1. PbSi8C (R3m): LDA average volume per atom 18.9 Å³ per atom
2. BaSiCl6 (No. 225): PET-MAD-S 1.6 (machine-learned potential) average volume per atom 36.1 Å³ per atom
3. AgGaSe2 (No. 166): MS-PBEl average volume per atom 24.4 Å³ per atom; vs experiment: AgGaSe2 (I-42d): volume = 24.26 Å³/atom (diffraction)
4. Rb2Au2SeS5 (No. 5): BLYP average volume per atom 31.6 Å³ per atom